Q: What does HSE06 hybrid DFT give for InSnBi in F-43m (remark: without LO-TO splitting)?
A: The highest phonon wavenumber at q = 0 (without LO–TO splitting) is 92 cm⁻¹.

Q: What does HSE06+D3 give for ScSeF in C2/m ((001) in-plane biaxial strain of +0.75%) (remark: without LO-TO splitting)?
A: The highest phonon wavenumber at q = 0 (without LO–TO splitting) is 381 cm⁻¹.

Q: What does DFT (PBEsol) give for MgO in R3m (lattice fixed to that of ZnO) (remark: without LO-TO splitting)?
A: The highest phonon wavenumber at q = 0 (without LO–TO splitting) is 660 cm⁻¹.
As measured, unstrained MgO (rocksalt, Fm-3m) has a highest zone-centre phonon of 401 cm⁻¹ (powder, IR absorption).

Q: What does r2SCAN+D3(BJ) give for P in R-3m (remark: without LO-TO splitting)?
A: The highest phonon wavenumber at q = 0 (without LO–TO splitting) is 617 cm⁻¹.
Experimentally, P (orthorhombic A17 black phosphorus, Cmce) has a highest zone-centre phonon of 467 cm⁻¹ (Raman).

Task: estimate the MACE-MPA-0 (machine-learned potential) result for La2Mn2O3Te2 in I4/mmm (-2.4% biaxial strain in the (100) plane) (remark: without LO-TO splitting).
Answer: highest phonon wavenumber at q = 0 (without LO–TO splitting) 521 cm⁻¹

Q: What does HSEsol give for Ru3Pt in Pm-3m (lattice fixed to that of Fe3Pt) (remark: without LO-TO splitting)?
A: The highest phonon wavenumber at q = 0 (without LO–TO splitting) is 214 cm⁻¹.

Task: estimate the PET-OMAD-S (machine-learned potential) result for AgCuHgSnTe4 in I-4 (remark: without LO-TO splitting).
Answer: highest phonon wavenumber at q = 0 (without LO–TO splitting) 177 cm⁻¹

Task: estimate the r2SCAN+D3(BJ) result for PtPdSe4 in C2/m ((100) in-plane biaxial strain of -1.5%) (remark: without LO-TO splitting).
Answer: highest phonon wavenumber at q = 0 (without LO–TO splitting) 240 cm⁻¹

Q: What does r2SCAN meta-GGA give for SiO2 in C2221 (+2.4% shear deformation between [100] and [010]) (remark: without LO-TO splitting)?
A: The highest phonon wavenumber at q = 0 (without LO–TO splitting) is 1257 cm⁻¹.
In experiments on unstrained SiO2 (rutile (stishovite), P42/mnm), the highest zone-centre phonon is 967 cm⁻¹ (Raman scattering).

Q: What does DFT (PBEsol) give for ZnMoN2 in P63mc (+3% biaxial strain in the (10-10) plane) (remark: without LO-TO splitting)?
A: The highest phonon wavenumber at q = 0 (without LO–TO splitting) is 770 cm⁻¹.

Q: What does r2SCAN meta-GGA give for MoBiAs in C2/m (remark: without LO-TO splitting)?
A: The highest phonon wavenumber at q = 0 (without LO–TO splitting) is 272 cm⁻¹.

Task: estimate the PET-OMat-S (machine-learned potential) result for Ba2AgAuSb2 in P-6m2 (remark: without LO-TO splitting).
Answer: highest phonon wavenumber at q = 0 (without LO–TO splitting) 139 cm⁻¹

Q: What does DFT (PBEsol) give for TaSi2CGe2 in Imm2 (remark: without LO-TO splitting)?
A: The highest phonon wavenumber at q = 0 (without LO–TO splitting) is 845 cm⁻¹.

Task: estimate the r2SCAN meta-GGA result for AlNbO4 in I41md (remark: without LO-TO splitting).
Answer: highest phonon wavenumber at q = 0 (without LO–TO splitting) 866 cm⁻¹

Q: What does DFT (PBEsol) give for Pd3Cu2Ge in Cmmm (remark: without LO-TO splitting)?
A: The highest phonon wavenumber at q = 0 (without LO–TO splitting) is 227 cm⁻¹.

Q: What does DFT (PBEsol) give for Ba2SrHf2O7 in I4/mmm (remark: without LO-TO splitting)?
A: The highest phonon wavenumber at q = 0 (without LO–TO splitting) is 733 cm⁻¹.